DFT results

When the (0001) surface of K₄TeI₂ (P3̄m1, #164) is calculated with r2SCAN+rVV10, the E_surf is 0.04 J m-2. We ran r2SCAN+rVV10 on YPS4 (P-1) and found that its theoretical density is 2.91 g/cm3, its energy above the convex hull of competing phases is 15 meV atom⁻¹ and its E_coh is 4.59 eV atom⁻¹. We ran DFT (r2SCAN) on TlPb2Cl4F3 (C2/m) and found that its optical dielectric constant calculated with r2SCAN is 3.39. We ran r2SCAN+rVV10 on PaOI₂ (R3m, #160) (remark: the magnetic order is undecided) and found that its net magnetic moment μ is 0.25 Bohr magnetons per atom. When TlRhS₂ (R3̄m, #166) is calculated with DFT (r2SCAN), the theoretical density is 7.59 g/cm3, the energy above the convex hull of competing phases is 37 meV atom⁻¹, the E_coh is 3.88 eV atom⁻¹ and the density of states at the Fermi energy is 0.16 per eV per atom. When MoN on nitride planes Al·Al·Al·Al·Al·Al·Al·Ga·Ga·Ga on GaN at −2.4% strain, In in channel plane 4 is calculated with DFT (PBEsol) (remark: planes in order from the GaN), the carrier density per unit area is 20.0 10¹²/cm², the average potential barrier height is 1.57 eV, the smallest buckling amplitude among the nitride planes is 0.60 Å, the depth of the 2DEG is 7.92 Å and the subband spacing is 1.17 eV. When NiGeTe (Pca2₁, #29) is calculated with DFT (r2SCAN), the theoretical energy band gap is 0.00 eV. We ran DFT (r2SCAN) on CaYGeBr (P3m1) and found that its net magnetic moment μ is 0.00 Bohr magnetons per atom. When Ba2MnO3 (C2/c) is calculated with r2SCAN+U, the maximum local magnetic moment is 3.85 μ_B, the magnetization is 0.00 T and the lowest energy among non-FM spin configurations, referenced to FM is -91 meV per magnetic atom. We ran DFT (r2SCAN) on NaNbN₂ (I4̄2d, #122) and found that its net magnetic moment μ is 0.00 Bohr magnetons per atom. We ran r2SCAN+rVV10 on the (100) surface of PbZrSi₂O₈ (I4̄m2, #119) and found that its ionization potential (semilocal DFT) is 8.13 eV and its EA (semi-local DFT) is 6.21 eV. When −2% strained Ru(0001) with a surface layer of Pt and a subsurface layer of Re (T = 220 °C) is calculated with RPBE harmonic vibrations, the stretching frequency ν(M–CO) at the on-top site is 454 cm-1 and the C–O stretching wavenumber of CO adsorbed at a top site is 2067 cm-1. We ran DFT-LDA on Pb₃Cl₂F₄ (I4/mmm, #139) and found that its formation energy per atom is -2.15 eV atom⁻¹. We ran DFT (r2SCAN) on the (001) surface of ThRu₂Si₂ (I4/mmm, #139) (another cut) and found that its work function φ is 2.36 eV. We ran DFT (r2SCAN) on melilite-type Ca₂ZnGe₂O₇ and found that its theoretical direct band gap is 3.69 eV. We ran PBE hop and exchange barriers with kinetic Monte Carlo on Cu/Rh(100) (T = 350 K, F = 0.001 ML/s) and found that its fraction of atoms exchanged into the seed layer is 0.0 %. When Zn₂GeSe₄ (I4̄, #82) is calculated with hybrid DFT (HSE06), the theoretical energy band gap is 2.05 eV. When KYTe₂ (R3̄m, #166) (start: r²SCAN) is calculated with G0W0 from r2SCAN, the smallest direct energy gap from single-shot GW with r²SCAN orbitals and eigenvalues is 3.65 eV and the Eg,dir − Eg (G0W0 on r2SCAN) is 1.02 eV. We ran DFT (r2SCAN) on potassium pertechnetate (KTcO₄) (Pnma, #62) and found that its formation energy per atom is -1.84 eV atom⁻¹. In experiments on KTcO4 (I41/a), the formation enthalpy is -1035.1 kJ/mol (298 K). When the GaN(101̄0) surface with an additional 1 O and 3 H (configuration 401238) is calculated with PBEsol, the energy relative to the starting structure is -0.70 eV. We ran DFT (PBEsol) on ⅓ As + ⅓ CN + ⅓ P on Ge(111) at +0.5% strain (remark: counted from the hydrogen-terminated face) and found that its change in surface stress is 2.21 N/m. When KSrTaO₄ (I4mm, #107) is calculated with DFT (r2SCAN), the formation energy per atom is -2.98 eV atom⁻¹. When ordered Cd₀.₆Zn₀.₄Cl₂ (R3̄m, #166) is calculated with r2SCAN+rVV10, the net magnetic moment μ is 0.00 Bohr magnetons per atom. We ran DFT (r2SCAN) on B2 neptunium arsenide and found that its net magnetic moment μ is 2.00 Bohr magnetons per atom. When Ir5Ga4Sn2 (P4/mmm) is calculated with DFT (r2SCAN), the formation energy per atom is -0.30 eV atom⁻¹. When MoS₂ grown in a hydrogen ambient (10^−4 bar, 600 °C, anion share 0) with Ta at a doping level of 10^16.1 cm⁻³ and given a post-growth anneal at 600 °C is calculated with r2SCAN (remark: hydrogen from H2 or its compound with the anion, whichever gives it the lower chemical potential), the base-10 logarithm of the hole concentration per cm³ is 16.07, the log10 of the solubility limit in cm⁻³ is 20.51 and the supersaturation (μ − μ_sat) is -1.33 eV. We ran DFT (r2SCAN) on double perovskite Cs₂NaInF₆ and found that its volume is 17.5 A^3/atom. Experimentally, it has a volume of 17.65 Å³/atom (diffraction). When RbCdPO₄ (P6₃, #173) is calculated with r2SCAN+rVV10, the formation energy per atom is -2.21 eV atom⁻¹. We ran r2SCAN+rVV10 on the (105) surface of Ce2N2Te (I4/mmm) and found that its E_surf is 1.00 J m-2. When AgBa₂O₂I (R3̄m, #166) is calculated with r2SCAN+rVV10, the formation energy per atom is -2.06 eV atom⁻¹. We ran optB86b-vdW on niobium trisulfide (NbS₃) (P2₁/m, #11) and found that its net magnetic moment μ is 0.00 Bohr magnetons per atom. When antifluorite dirhodium phosphide is calculated with DFT (PBE), the volume is 14.2 A^3/atom. Measurements on it find a volume of 13.90 Å³/atom (diffraction).